Computed values

NiAs-type MoN (P63/mmc) | GGA-PBEsol | cell parameter a 2.826 Å | lattice constant c 5.643 Å | density 9.359 g/cm^3 | average nearest-neighbor distance 2.157 Å | minimum first-shell distance around N 2.157 Å | distance from N to its farthest first-shell neighbor 2.157 Å [experimental value: MoN (phase not stated): density = 9180 kg/m³]
ordered Cs$_{0.5}$K$_{0.5}$HF$_2$ (I422, no. 97), +0.8% biaxial strain in the (001) plane | GGA-PBEsol | cell parameter a 5.973 Å | lattice constant c 7.281 Å | density 3.197 g/cm^3 | average nearest-neighbor distance 1.599 Å | minimum first-shell distance around Cs 2.949 Å | distance from Cs to its farthest first-shell neighbor 2.949 Å
ZrMoP (zirconium molybdenum phosphide) (P-62m, no. 189) | GGA-PBEsol | cell parameter a 6.881 Å | lattice constant c 3.416 Å | density 7.756 g/cm^3 | average nearest-neighbor distance 2.564 Å | minimum first-shell distance around Zr 2.701 Å | distance from Zr to its farthest first-shell neighbor 2.973 Å
rutile MoO2 (P42/mnm), started as rutile | GGA-PBE | cell parameter a 4.670 Å | lattice constant c 3.200 Å | density 6.088 g/cm^3 | average nearest-neighbor distance 2.013 Å | shortest Mo nearest-neighbor distance 2.013 Å [experimental value: a = 4.847, c = 2.814 Å (diffraction); MoO2 (P21/c): density = 6.47 g/cm³ (given as specific gravity)]
CoNiO2 (P2/m), +2.4% biaxial strain in the (001) plane | DFT-LDA | cell parameter a 3.072 Å | b lattice parameter 2.832 Å | lattice constant c 4.015 Å | density 7.114 g/cm^3 | average nearest-neighbor distance 2.007 Å | minimum first-shell distance around Co 2.007 Å
SrPbTi$_2$O$_6$ (strontium lead titanium oxide) (I-42m, no. 121), +3% biaxial strain in the (001) plane | GGA-PBEsol | cell parameter a 5.683 Å | lattice constant c 7.681 Å | density 6.513 g/cm^3 | average nearest-neighbor distance 2.123 Å | minimum first-shell distance around O 1.920 Å | distance from O to its farthest first-shell neighbor 2.010 Å
CaNi2O4 (I41/a) | GGA-PBE | cell parameter a 6.145 Å | lattice constant c 8.657 Å | density 4.499 g/cm^3 | average nearest-neighbor distance 1.918 Å | shortest Ni nearest-neighbor distance 1.870 Å
CaGa$_2$As$_2$ (calcium gallium arsenide) (R-3m, no. 166), +1% uniaxial strain along [11-20] | GGA-PBE | cell parameter a 4.042 Å | lattice constant c 25.15 Å | density 4.584 g/cm^3 | average nearest-neighbor distance 2.613 Å | minimum first-shell distance around As 2.550 Å | distance from As to its farthest first-shell neighbor 2.563 Å [experimental value: unstrained CaGa2As2 (trigonal): density = 4.793 g/cm³ (200 K, calculated from X-ray cell)]
Hf$_4$NbN$_5$ (hafnium niobium nitride) (R-3m, no. 166) | r²SCAN | cell parameter a 3.180 Å | lattice constant c 38.86 Å | density 12.83 g/cm^3 | average nearest-neighbor distance 2.230 Å
IrAl$_2$ intermetallic (P4/mmm, no. 123) | GGA-PBEsol | cell parameter a 4.252 Å | lattice constant c 2.794 Å | density 8.091 g/cm^3 | average nearest-neighbor distance 2.544 Å
Mg$_3$Al$_2$O$_6$ (magnesium aluminum oxide) (R3m, no. 160), at 12 GPa | GGA-PBEsol | cell parameter a 3.082 Å | lattice constant c 39.51 Å | density 3.417 g/cm^3 | average nearest-neighbor distance 1.879 Å | minimum first-shell distance around Mg 1.885 Å | distance from Mg to its farthest first-shell neighbor 1.923 Å
NaBr2F (P4/mmm), at 1 GPa | DFT-LDA | cell parameter a 3.433 Å | lattice constant c 7.158 Å | density 3.972 g/cm^3 | average nearest-neighbor distance 2.376 Å | minimum first-shell distance around Br 2.331 Å | distance from Br to its farthest first-shell neighbor 2.414 Å
Sc$_4$CrB$_3$ (scandium chromium boride) (P6$_3$/mmc, no. 194) | GGA-PBE | cell parameter a 3.268 Å | lattice constant c 28.94 Å
Mn$_3$NiN (manganese nickel nitride) (P4/mmm, no. 123), +0.5% uniaxial strain along [110] | GGA-PBEsol | cell parameter a 3.697 Å | lattice constant c 3.725 Å | density 7.748 g/cm^3 | average nearest-neighbor distance 2.003 Å | minimum first-shell distance around N 1.848 Å | distance from N to its farthest first-shell neighbor 1.862 Å
rock salt indium(II) selenide (Fm-3m, no. 225) | GGA-PBEsol | cell parameter a 5.803 Å | density 6.588 g/cm^3 | average nearest-neighbor distance 2.901 Å [experimental value: InSe (phase not stated): density = 5.55 g/cm³]
Sm$_2$Fe$_{15}$Ga$_2$C$_3$ (samarium iron gallium carbide) (R-3m, no. 166) | GGA-PBE | cell parameter a 8.725 Å | lattice constant c 12.58 Å
La$_2$ScAlO$_6$ (lanthanum scandium aluminum oxide) (P4/mmm, no. 123), at 20 GPa | GGA-PBE | cell parameter a 3.847 Å | lattice constant c 7.575 Å | density 6.601 g/cm^3 | average nearest-neighbor distance 2.029 Å | minimum first-shell distance around Al 1.783 Å | distance from Al to its farthest first-shell neighbor 1.924 Å
K$_2$NiGaAs$_2$ (potassium nickel gallium arsenide) (Cmce, no. 64) | GGA-PBE | cell parameter a 11.71 Å | b lattice parameter 20.51 Å | lattice constant c 5.597 Å
AgIn intermetallic (P4/mmm, no. 123), started as P4/mmm | r²SCAN | cell parameter a 3.086 Å | lattice constant c 4.292 Å | density 9.046 g/cm^3 | average nearest-neighbor distance 3.061 Å | shortest Ag nearest-neighbor distance 3.061 Å
ordered PbSe$_{0.75}$Te$_{0.25}$ (C2/m, no. 12), +0.75% biaxial strain in the (100) plane | GGA-PBEsol | cell parameter a 14.40 Å | b lattice parameter 4.408 Å | lattice constant c 7.627 Å | density 8.313 g/cm^3 | average nearest-neighbor distance 3.081 Å | minimum first-shell distance around Se 3.062 Å
β-nickel monoaluminide, at 4.5 GPa | r²SCAN | cell parameter a 2.840 Å | density 6.212 g/cm^3 | average nearest-neighbor distance 2.459 Å | minimum first-shell distance around Al 2.459 Å | distance from Al to its farthest first-shell neighbor 2.459 Å | change in cell volume -2.381 % [experimental value: NiAl (CsCl type, Pm-3m) at ambient pressure: a = 2.89 Å (phase in Cr-NiAl eutectic); NiAl (Pm-3m) at ambient pressure: density = 5.86 g/cm³]
NbCu (P63/mmc) | GGA-PBEsol | cell parameter a 3.975 Å | lattice constant c 4.661 Å | density 8.146 g/cm^3 | average nearest-neighbor distance 2.452 Å
SrP2V2O8 (R-3) | PBE+U | cell parameter a 4.904 Å | lattice constant c 22.88 Å
CaReSbBi (I4/mmm) | GGA-PBEsol | cell parameter a 4.242 Å | lattice constant c 21.20 Å | density 9.702 g/cm^3 | average nearest-neighbor distance 2.928 Å